DFT results

Q: What does r²SCAN give for Mg₁₆ZrAl₁₂ in I4̄3m?
A: The volume is 19.4 Å3/atom.

Task: estimate the r²SCAN+D4 result for GeH₂Cl₂ in Cmc2₁.
Answer: volume 22.1 Å3/atom

Q: What does r²SCAN+rVV10 give for IrTeI in P4₂/mmc?
A: The volume is 28.7 Å3/atom.

Task: estimate the r²SCAN+U+rVV10 result for vanadium monoxide in Amm2.
Answer: volume 9.9 Å3/atom
When VO (Fm-3m) is measured, the volume is 8.74 Å³/atom (diffraction).

Q: What does r²SCAN+rVV10 give for GdBiSe3 in R3c?
A: The volume is 30.1 Å3/atom.

Q: What does r²SCAN+U give for KV₃O₆ in C2/c?
A: The volume is 14.2 Å3/atom.

Q: What does r²SCAN give for HgPd₂Te₃ in P3̄m1?
A: The volume is 25.2 Å3/atom.

Task: estimate the r²SCAN+rVV10 result for RbZn₃Sb₃ in Fmmm.
Answer: volume 29.6 Å3/atom

Q: What does GGA-PBE give for Rb₃Tl₂Gd₃O₈ in R3m?
A: The volume is 18.3 Å3/atom.

Task: estimate the r²SCAN+rVV10 result for Hg₃TiS₂F₆ in P3̄m1.
Answer: volume 18.3 Å3/atom

Task: estimate the r²SCAN result for θ-tantalum nitride.
Answer: volume 10.8 Å3/atom
In experiments on it, the volume is 10.78 Å³/atom (diffraction).

Q: What does GGA-PBE give for CrSeF in I41md?
A: The volume is 19.0 Å3/atom.

Task: estimate the r²SCAN+D4 result for (C4H7N)2(Br2) in P-1.
Answer: volume 11.2 Å3/atom
In the lab, (C4H7N)2(Br2) (P-1) shows a volume of 10.23 Å³/atom (293 K, diffraction).

Q: What does r²SCAN give for CsLiCd₃O₄ in Cm?
A: The volume is 16.0 Å3/atom.

Q: What does r²SCAN give for CoRuSb₄ in C2/m?
A: The volume is 20.8 Å3/atom.

Task: estimate the r²SCAN+rVV10 result for SmBi3 in Pm-3m.
Answer: volume 30.0 Å3/atom